{"formula": "MgLi", "sg": "R-3m", "case": "on the lattice of MgAg", "xc": "r²SCAN+rVV10", "electronic density of states near the Fermi level (within about 0.2 eV) [states/eV per atom]": 0.353, "mean Fermi speed [10⁵ m/s]": 9.314}
{"formula": "beta-gallium mononitride", "observed": "GaN (P63mc): transverse speed of sound 4.444 km/s (single crystal, average of measured single-crystal elastic constants), Debye temperature 600 K (298 K); GaN (wurtzite, P63mc): longitudinal speed of sound 8 km/s", "xc": "DFT-PBE", "speed of sound (longitudinal, polycrystalline) [km s⁻¹]": 7.221, "transverse sound velocity v_t of the polycrystalline aggregate [km s⁻¹]": 4.164, "elastic-constant Debye temperature T_D [K]": 605.2}
{"formula": "Cu3Ge", "sg": "Pm-3m", "xc": "DFT-PBEsol", "electronic density of states near the Fermi level (within about 0.2 eV) [states/eV per atom]": 0.310, "mean Fermi speed [10⁵ m/s]": 9.870, "VRH shear modulus G [GPa]": 48.99, "E_VRH [GPa]": 132.3, "elastic stiffness constant C11 [GPa]": 196.7, "elastic stiffness constant C12 [GPa]": 123.3}
{"formula": "ordered Sn0.25Ge0.375Si0.375", "sg": "Cm", "xc": "GFN1-xTB (tight binding)", "VRH shear modulus G [GPa]": 31.31, "E_VRH [GPa]": 82.29, "VRH Poisson's ratio": 0.314, "hardness (Vickers, empirical estimate) [GPa]": 4.728, "speed of sound (longitudinal, polycrystalline) [km s⁻¹]": 5.082, "transverse sound velocity v_t of the polycrystalline aggregate [km s⁻¹]": 2.646}
{"formula": "CuCrS2 (copper chromium disulfide)", "sg": "P-3m1", "xc": "DFT (LDA)", "remark": "doubtful: it includes the strain energy of another functional's geometry", "ΔE_f [eV atom⁻¹]": -0.54}
{"formula": "YbNaS2", "sg": "R-3m", "case": "ε_[0001] = +2%, uniaxial", "observed": "unstrained YbNaS2 (R-3m): volume 21.68 Å³/atom (293 K, diffraction)", "xc": "LAK", "mean atomic volume [Å3/atom]": 22.3}
{"formula": "NiPtCo2Si4", "sg": "Pm", "case": "at a pressure of 3 GPa", "xc": "DFT-PBEsol", "mean atomic volume [Å3/atom]": 12.3}
{"formula": "Al5Ga5C6P2", "sg": "P3m1", "xc": "MACE-MPA-0 (machine-learned potential)", "VRH shear modulus G [GPa]": 50.17, "E_VRH [GPa]": 133.2, "elastic stiffness constant C11 [GPa]": 186.1, "elastic stiffness constant C12 [GPa]": 96.39, "elastic stiffness constant C13 [GPa]": 86.86, "elastic stiffness constant C33 [GPa]": 251.0}
{"formula": "brookite (titanium(IV) oxide)", "case": "(100) in-plane biaxial strain of +3%", "observed": "TiO2 (Pbca): a = 5.138 Å (single crystal, 298 K, single-crystal X-ray diffraction, on the paper's own axes); unstrained TiO2 (brookite, Pbca): density 4.13 g/cm³ (calculated from lattice parameters)", "xc": "DFT-PBE", "cell length a [angstrom]": 5.026, "cell parameter along the b axis [angstrom]": 9.537, "c lattice constant [angstrom]": 5.670, "density [g/cc]": 3.904, "mean nearest-neighbor separation [angstrom]": 1.877, "smallest first-neighbour distance of titanium [angstrom]": 1.862}
{"formula": "C (carbon)", "case": "two-dimensional crystal, biaxial strain ε_∥ = +1.2%", "xc": "DFT (LDA)", "lowest optical-branch frequency at the BZ center (negative for an imaginary mode) [1/cm]": 838.7}
{"formula": "ordered Ge0.125Si0.875C", "sg": "R3m", "case": "(0001) in-plane biaxial strain of +1.6%", "xc": "r²SCAN+rVV10", "orientationally averaged effective hole mass (harmonic average) [m_0]": 0.628, "strain energy [meV/atom]": 9.875, "mean biaxial stress (tension positive) [GPa]": 9.126}
{"formula": "In2Ga3NAs4", "sg": "R3m", "xc": "PET-OMAD-S (machine-learned potential)", "ΔE_f [eV atom⁻¹]": -0.06}